crystal	symmetry	functional	remark	ΔH_f [eV per atom]	expt.
OsGe2 (osmium digermanide)	C2/m	PET-OMATPES (a learned potential that was trained on r²SCAN), at its own relaxed structure and not DFT's	-	-0.1	-
chalcostibite copper antimony disulfide	-	MS2	-	-0.2	formation enthalpy -126.9 kJ/mol (powder, 298 K, EMF with a Cu+ solid electrolyte)
Rb2CO3 (rubidium carbonate)	P2_1/c	vdW-DF2	-	-1.9	formation enthalpy -273.22 kcal/mol (298 K)
Ru2CeSi2	I4/mmm	revPBE+D3	-	-0.9	-
8H hexagonal perovskite Ta3Ba4LiO12	-	HSEsol	-	-3.2	-
D03 GaFe3	-	MS2	-	-0.1	-
cotunnite-type strontium hydride	Pnma	rev-vdW-DF2	-	-0.6	formation enthalpy -177.5 kJ/mol (slightly distorted hcp, 298 K)
Ga4Bi2O9	Pbam	HSE06	-	-1.7	-
CuSiO3·H2O	R-3	LAK	-	-1.8	formation enthalpy -324.8 kcal/mol for CuSiO3(H2O) (dioptase)
Hg3Se2Br2	C2/m	r²SCANh	-	-0.5	-
cubic Laves phase Rh2Ho	-	optB88-vdW	-	-0.8	-
distorted inverse spinel lithium copper vanadate	-	r²SCANh	-	-2.1	-
Tl2TeI6	P2_1/c	BLYP	it relaxed far from the starting structure	-0.4	-
CsGeI3 (cesium germanium iodide)	R3m	r2SCAN	-	-0.9	-
TiS3 (titanium trisulfide)	P2_1/m	r²SCAN+D3	-	-1.2	-
LiI (lithium iodide)	Fm-3m	rev-vdW-DF2	-	-1.2	formation enthalpy -64.8 kcal/mol (single crystal, 298 K)
marcasite-type iron diselenide	Pnnm	r²SCAN+rVV10	-	-0.3	formation enthalpy -108.7 kJ/mol (powder, 298.15 K, assessed thermochemical data)
Sr2V3O18Se5	Pnma	r²SCAN+rVV10	-	-1.9	-
chalcopyrite copper indium diselenide	I-42d	r2SCAN	-	-0.6	formation enthalpy -200 kJ/mol
orthorhombic lead chloride	-	PET-MAD (a learned potential that was trained on r²SCAN), at its own relaxed structure and not DFT's	-	-1.4	formation enthalpy -359 kJ/mol, or -1.24 eV/atom (orthorhombic)
C1b SnPtMn	-	PBE+D3	-	-0.3	-
Ba2B10O17	P-1	rev-vdW-DF2	-	-2.7	-
α-magnesium antimonide	-	r²SCANh	-	-0.5	formation enthalpy -300 kJ/mol (hexagonal, 298 K)
orthorhombic antimony selenide	-	LDA	-	-0.2	formation enthalpy -128.7 kJ/mol, or -0.26678 eV/atom (298.15 K)